First-principles data

Experiment gives Sb2Te3 (R-3m) a Debye temperature of 160 K (trigonal, 80 K). PBE0 predicts that rhombohedral Sb₂Te₃ has a Debye temperature (ΘD) of 132 K. Experimentally, Si (Fd-3m) has a Debye temperature of 645 K (compiled low-temperature limit). HSE predicts that Si-I has a Debye temperature (ΘD) of 659 K. Measurements on Ni3Al (Pm-3m) find a Debye temperature of 438 K (from elastic constants, Leibfried method). HSE gives γ′-Ni₃Al a Debye temperature (ΘD) of 508 K.